Computed values

At the DFT (r2SCAN) level, InBAl2As4 (space group Pm) (remark: doubtful: it includes the strain energy of another functional's geometry) shows a formation energy of -0.3 eV atom⁻¹.
At the PW91 level, PdRuSi2 (space group Pmc21) (remark: doubtful) shows a density of states within about 0.2 eV of the Fermi energy of 0.154 states/eV per atom.
At the PBE+D3(BJ) level, TaPtTe4 (space group P2/m) shows a density of states within about 0.2 eV of the Fermi energy of 0.601 states/eV per atom.
At the DFT (LDA) level, CaZn3O4 (space group Amm2) (-1% biaxial strain in the (010) plane) (remark: doubtful) shows a hole effective mass (harmonic mean over directions) of 0.795 m₀.
At the LAK level, Pb2Ir2O5 (space group P4/mmm) shows a net spin moment of 0.2 Bohr magnetons per atom.
According to DFT-PBE, α-quartz SiO2 (space group P3221) (+1% biaxial strain in the (0001) plane) has a lowest ω_opt(Γ) (< 0 if imaginary) of 107.2 cm-1 and an average high-frequency dielectric constant of 2.396. As measured, unstrained SiO2 (α-quartz, P3121) has an electronic permittivity of 2.4.
At the DFT-PBE level, Mo3Fe3Ga2C2 (space group P-4m2) shows an average volume per atom of 13 A^3/atom.
At the PW91 level, galena (lead sulfide) (space group Fm-3m) shows an average volume per atom of 27 A^3/atom. In the lab, PbS (Fm-3m) shows a volume of 25.91 Å³/atom (150 K, diffraction).